Simulation summary

Experimentally, unstrained Bi2Te3 (tetradymite, R-3m) has an electron mass of 0.58 m_e (density-of-states). bismuth telluride (Bi$_2$Te$_3$) (R-3m) ((0001) biaxial strain, ε = -1.5%) was studied in MS2, where its electron band mass equals 0.09 m_e.

VNbO$_4$ (I4$_1$md) (non-spin-polarized) was studied in r²SCAN, where its near-Fermi-level density of states (DOS, window half-width ≈ 0.4 eV) equals 0.634 states/eV per atom.

La$_3$ReO$_8$ (Cmcm) was studied in HSE06@PBE, where its calculated electronic band gap equals 3.40 eV.

Within GGA-PBEsol, PdPtNi$_2$Si$_4$ (Pm) (uniaxial [010] strain of +1.5%) is found to have a calculated electronic band gap of 0.00 eV.

Within GGA-PBE, Hf$_6$CoBi$_2$ (P-62m) ((0001) biaxial strain, ε = -1.5%) is found to have a perpendicular strain ε$_⊥$ along the (0001) normal of 1.455 %.

Within PBE+D3(BJ), ZrPtS$_4$ (P2/m) (uniaxial [001] strain of +1%) is found to have a unit cell dimension a of 5.605 Å, a lattice parameter b of 3.607 Å, a c of 5.891 Å, a D$_{calc}$ of 5.786 g/cc, an avg. NN distance r$_{NN}$ of 2.452 Å and a min. S–1NN distance of 2.422 Å.

Within CHGNet 0.3.0 (machine-learned potential), half-Heusler TaFeSb (F-43m) (+3% uniaxial strain along [110], other dimensions held) is found to have a ΔE vs. the undeformed cell of 7.993 meV atom⁻¹ and a stress along the uniaxial loading direction (positive for tension) of 4.569 GPa.

BiSbSe3 (R3m) was studied in LDA, where its lowest Γ-point phonon frequency excluding acoustic modes (imaginary reported as negative) equals 52.73 cm-1.

Measurements on AlGa3N4 (alloy, P63mc) find a band gap of 3.95 eV (film, 106 nm, 300 K, spectroscopic ellipsometry). Within GGA-PBEsol, AlGa3N4 (P3m1) (-1.5% uniaxial strain along [11-20]) is found to have a calculated minimum direct band gap of 2.236 eV.

When KNbO3 (orthorhombic perovskite, Amm2) is measured, the formation enthalpy is -1336 kJ/mol (powder, 298 K, oxide melt solution calorimetry with thermochemical cycle). Within SevenNet-0 (machine-learned potential), rhombohedral KNbO3 (R3m) (started as R3m) is found to have a formation enthalpy of -2.48 eV/atom.

Within GGA-PBE, In$_6$AlP$_7$ (R3m) is found to have a formation enthalpy of -0.27 eV/atom.

Li$_2$TaSbO$_6$ (R-3) was studied in GGA-PBEsol (remark: doubtful: it includes the strain energy of another functional's geometry), where its formation enthalpy equals -2.27 eV/atom.